Calculated properties

| Formula | Space group | Case | observed | Theory | Remark | Result |
|---|---|---|---|---|---|---|
| Al6N2PAs3 | P3m1, No. 156 | - | - | rev-vdW-DF2 | - | calculated VBM–CBM gap 0.00 eV |
| CGe2Si5 | P3m1, No. 156 | - | - | r2SCAN | - | calculated density 3.348 g/cc; average nearest-neighbor distance 2.226 Å; lattice parameter a 3.713 Å; lattice constant c 12.37 Å; average of the 4 shortest interatomic distances from the C site 2.174 Å |
| Ca4SeSF4 | Cmmm, No. 65 | - | - | PBE0 | - | isotropic shear modulus μ (Hill approximation) 23.35 GPa; Hill-averaged Young's modulus 62.58 GPa; Γ-point frequency of the computational cell's topmost phonon branch 405.0 cm-1; ΔE_mix vs. I4/mmm Ca2SeF2 and I4/mmm Ca2SF2 3.278 meV/atom; Poisson's ratio (Voigt–Reuss–Hill average) 0.340; longitudinal sound speed in the polycrystalline material 5.346 km/s |
| ScSbTe | P4/nmm, No. 129 | - | - | PBEsol | - | phonon resistivity ρph perpendicular to c at T = 300 K 14.05 μΩ-cm; phonon contribution to the c-axis resistivity at 300 K 69.86 μΩ-cm; electron-phonon interaction constant lambda 0.340; electron mean free path (EMFP) at 300 K 8.794 nm |
| BaCaS2 | R-3m | +1.6% biaxial strain in the (0001) plane | - | r2SCAN | - | volume per atom 28.4 Å³ per atom |
| LaHfNi2Ge2 | P-3m1, No. 164 | - | - | MACE-MPA-0 (machine-learned potential) | - | elastic stiffness c44 51.48 GPa; Poisson's ratio (Voigt–Reuss–Hill average) 0.275; longitudinal sound speed in the polycrystalline material 4.635 km/s; transverse wave speed cT in a polycrystalline solid 2.581 km/s; elastic Debye temperature θD 323.6 K |
| Zr4CoAg | P4/mmm, No. 123 | - | - | WC | doubtful: it includes the strain energy of another functional's geometry | ΔHf -0.14 eV/atom |
| lanthanum scandate | R-3, No. 148 | - | LaScO3 (Pnma): volume = 13.31 Å³/atom (diffraction) | r²SCAN+D3(BJ) | - | volume per atom 14.2 Å³ per atom |
| RaMg2S2O | Immm, No. 71 | - | - | PBEsol | doubtful | CBM effective mass 0.27 m_e |
| Pt3GeSi2 | C222, No. 21 | - | - | r2SCAN | doubtful | bulk modulus K 172 GPa |
| Rh2Zr3Cd | Fmmm, No. 69 | - | - | r2SCAN | - | volume per atom 21.4 Å³ per atom |
| Mg2Cu3Zn3 | Amm2 | - | - | r2SCAN | - | ΔHf -0.06 eV/atom |
| V5Pt | P-1, No. 2 | - | - | HSE06 | - | volume per atom 13.2 Å³ per atom |
| Cs2AgAuTiS4 | C222, No. 21 | P = 2 GPa | - | PBEsol | without LO-TO splitting | ω_max(Γ) 409 cm-1 |
| Rb2ThAu2Se4 | C2/m, No. 12 | - | - | r²SCANh | - | calculated lowest direct bandgap 1.758 eV |
| Ra2AsI | R-3m, No. 166 | - | - | r²SCAN+D3(BJ) | - | volume per atom 45.3 Å³ per atom |
| K5H4F | R-3m, No. 166 | - | - | r²SCAN+D3(BJ) | - | calculated VBM–CBM gap 3.94 eV |
| Na2BiInS4 | P2/m, No. 10 | constrained to the Na2BiInSe4 lattice | - | SevenNet-0 (machine-learned potential) | - | lowest ω_opt(Γ) (< 0 if imaginary) 31.54 cm-1 |
| H5NBr2 | Imm2, No. 44 | P = 4 GPa | - | mBEEF | - | calculated VBM–CBM gap 5.65 eV |
| FeRhCo4 | Amm2, No. 38 | - | - | PBEsol | without LO-TO splitting | ω_max(Γ) 261 cm-1 |
| PbCl2-type calcium fluoride | - | - | CaF2 (Fm-3m): band gap = 12.0 eV (approximate value) | HSE06 | - | calculated VBM–CBM gap 9.86 eV |
| NiPd2In3 | P-3m1 | - | - | r2SCAN | - | ΔHf -0.39 eV/atom |
| Cu2TeF6 | P-31m | - | - | SevenNet-l3i5+D3(BJ) (machine-learned potential) | doubtful: the cell is unstable against strain in DFT | elastic stiffness c11 74.53 GPa; elastic stiffness c12 65.44 GPa; elastic stiffness c13 65.61 GPa; elastic stiffness c33 73.17 GPa; elastic stiffness c44 -12.72 GPa |
| Na2ZnSiTe4 | I-4, No. 82 | - | - | r²SCAN+rVV10 | - | orientationally averaged effective hole mass (harmonic average) 0.437 m_e |
| CsKRb2Na4Te4 | I4mm, No. 107 | - | - | HLE16 | - | mean clamped-ion dielectric constant 3.263; long-wavelength index of refraction (isotropic average) 1.806; extraordinary minus ordinary refractive index -0.021 |
| germanium ditelluride | Fdd2, No. 43 | biaxially strained by -1.5% in the (001) plane | - | TASK | - | calculated lowest direct bandgap 1.294 eV |
| YGaH6 | R-3m, No. 166 | - | - | revTPSS | - | electronic DOS in a window of about ±0.2 eV centered on the Fermi energy 0.077 states/eV per atom |
| SrRhZnAl2 | I4mm | - | - | SCAN | doubtful: it includes the strain energy of another functional's geometry | ΔHf -0.59 eV/atom |
| Sc3ZrCu2 | P4/mmm, No. 123 | biaxially strained by +1.2% in the (001) plane | - | LDA (VWN) | - | electronic DOS in a window of about ±0.2 eV centered on the Fermi energy 0.954 states/eV per atom |
| NbW3Al4 | Pm, No. 6 | - | - | MACE-MPA-0 (machine-learned potential) | - | isotropic shear modulus μ (Hill approximation) 49.77 GPa; Hill-averaged Young's modulus 136.9 GPa; Poisson's ratio (Voigt–Reuss–Hill average) 0.376; longitudinal sound speed in the polycrystalline material 4.975 km/s; transverse wave speed cT in a polycrystalline solid 2.221 km/s; elastic Debye temperature θD 299.4 K |
| SrGeNb2O8 | C2/m | - | - | HSE06+BSE | - | Eb (lowest direct exciton) 1.180 eV; EX (lowest bright state) 4.676 eV; refractive index at 589 nm including excitonic effects 1.917 |
| CdGeAsSb | Cc, No. 9 | (100) in-plane biaxial strain of +2%, no out-of-plane cell relaxation | - | PBE0-1/3 | - | strain energy per atom 9.450 meV/atom; average in-plane stress (tensile positive) 2.598 GPa |